Calculated properties

LDA gives In2SeS in P3m1 (at 4.5 GPa) a hole mass (harmonic mean over directions) of 0.283 m_e.
GW (G0W0 from PBE) gives Ca2ZrTiO6 in Fm-3m a calculated band gap of 4.0 eV.
GGA-PBEsol gives Au2P2Pb in Cmcm a longest distance from Pb to its first shell of neighbours of 3.245 Å.
GGA-PBE predicts that HfSnTe4 in I-4 ((001) biaxial strain, ε = -2.4%) has a calculated smallest direct gap of 0.529 eV.
When In0.5Ga0.5N (alloy, wurtzite, P63mc) is measured, the band gap is 1.75 eV (film, 295 K, optical absorption). HSE06@PBE predicts that InGaN2 in P3m1 (+1.5% biaxial strain in the (0001) plane) has a calculated band gap of 1.4 eV.
SevenNet-0 (machine-learned potential) predicts that Ba3OSi in Pm-3m has a formation energy of -1.2 eV/atom.
MS2 gives S3SeWZr in P3m1 a density of states within about 0.2 eV of the Fermi level of 0.271 states/eV per atom.
LAK predicts that AgCo in P-6m2 has a magnetic moment of 0.9 μB/atom.
r²SCAN predicts that AsGa2P3Sb2 in Pm has an electron effective mass of 0.47 m_e.
GFN1-xTB (tight binding) gives ordered Ga1.5Al0.5O3 in R3 ((0001) biaxial strain, ε = -1.5%) a volume of 10 Å³/atom.
GGA-PBE gives GaScO3 in R3c (+1.6% uniaxial strain along [11-20]) an energy relative to the unstrained cell of 1.745 meV/atom and a uniaxial stress, positive in tension of 3.354 GPa.
r2SCAN+D3(BJ) predicts that In3GaTeSe3 in Pm (-1.5% biaxial strain in the (001) plane) has a longest distance from Ga to its first shell of neighbours of 2.629 Å and a strain normal to the (001) plane of 1.076 %.
GGA-PBEsol predicts that CuKN2V in P-4m2 (uniaxial strain ∥ [110]: +1%) has a magnetic moment of 0.2 μB/atom.
GGA-PBEsol predicts that cubic Laves phase Zn2Zr (remark: without LO-TO splitting) has a highest zone-center phonon of 276 cm-1.
GGA-PBEsol predicts that OSW in Cmmm (uniaxial strain ∥ [100]: -1%) has a density of states within about 0.2 eV of the Fermi level of 0.370 states/eV per atom, an energy relative to the unstrained cell of 1.760 meV/atom and a uniaxial stress, positive in tension of -3.554 GPa.
GGA-PBE gives AgAuTe in Cmcm a volume of 27 Å³/atom.
GGA-PBEsol predicts that Sc8O8STe3 in P4/mmm has a volume of 15 Å³/atom.
SevenNet-l3i5 (machine-learned potential) gives InGa3Al2P6 in Pm (+0.5% uniaxial strain along [010]) an energy relative to the unstrained cell of 0.179 meV/atom and a uniaxial stress, positive in tension of 0.518 GPa.
r²SCAN gives LiMgPt6 in P4/mmm a density of states within about 0.2 eV of the Fermi level of 0.716 states/eV per atom.
GGA-PBE predicts that CoGa3Pt2Tb3 in P-62m has a lattice constant a of 7.128 Å and a lattice constant c of 3.954 Å.
GGA-PBEsol predicts that As2NbP2W in Cm (uniaxial strain ∥ [001]: -3%) has a calculated band gap of 0.0 eV.
GGA-PBE predicts that ordered Sc0.8In0.2N in C2/m ((001) biaxial strain, ε = -0.8%) has a lattice constant a of 10.58 Å, a lattice constant b of 3.204 Å, a lattice constant c of 7.891 Å, a density of 5.172 g/cm³, a mean distance to the nearest neighbour of 2.227 Å and a shortest distance from N to its first shell of neighbours of 2.209 Å.
rev-vdW-DF2 gives ordered WSe0.5Te1.5 in P-6m2 an electron effective mass of 0.58 m_e.
SCAN predicts that GaBNP in P3m1 has a density of states within about 0.2 eV of the Fermi level of 0.153 states/eV per atom and a mean Fermi velocity of 12.04 10⁵ m/s.